LDA predicts that Si2GeSSe5 (No. 156) has a volume of 20.5 Å³ per atom.
vdW-DF2 predicts that CuRhIrTi (No. 216) has a volume of 15.1 Å³ per atom.
PET-OMat-S (machine-learned potential) predicts that HgPtF6 (No. 148) has a volume of 15.3 Å³ per atom.
PET-OMAD-S (machine-learned potential) gives scandium digermanide (No. 63) (+1.2% [001] uniaxial strain) a volume of 17.8 Å³ per atom.
GGA-PBEsol gives VTaC2 (No. 59) a volume of 9.9 Å³ per atom.
r²SCAN predicts that Sc2Sr2O5 (No. 12) has a volume of 14.0 Å³ per atom.
r2SCAN+SOC predicts that Mo2Ta (No. 67) has a volume of 16.4 Å³ per atom.
SevenNet-0 (machine-learned potential) predicts that BiLi2CsBr6 (No. 148) (under biaxial strain of -1% in the (10-10) plane) has a volume of 38.0 Å³ per atom.
vdW-DF-cx gives ZnCd2S2Te (No. 156) a volume of 26.1 Å³ per atom.
MS0 predicts that cuprous oxide (No. 224) (+1.5% [110] uniaxial strain) has a volume of 12.9 Å³ per atom. Measurements on unstrained Cu2O (Pn-3m) find a volume of 12.97 Å³/atom (diffraction).
GGA-PBEsol gives MgZnO2 (P-6m2) (at 2 GPa) a volume of 11.0 Å³ per atom.
r2SCAN+rVV10 gives Ti2Cr2CN (Imma) a volume of 10.5 Å³ per atom.
r²SCAN predicts that Pb5Sn3 (No. 215) has a volume of 39.5 Å³ per atom.
r²SCAN predicts that silver aluminum sulfide (No. 156) has a volume of 18.3 Å³ per atom. In experiments on it, the volume is 18.14 Å³/atom (diffraction).
TM predicts that Ti3Mg2 (R-3m) has a volume of 18.4 Å³ per atom.
GGA-PBEsol gives NiCo2VTa2 (No. 12) a volume of 12.8 Å³ per atom.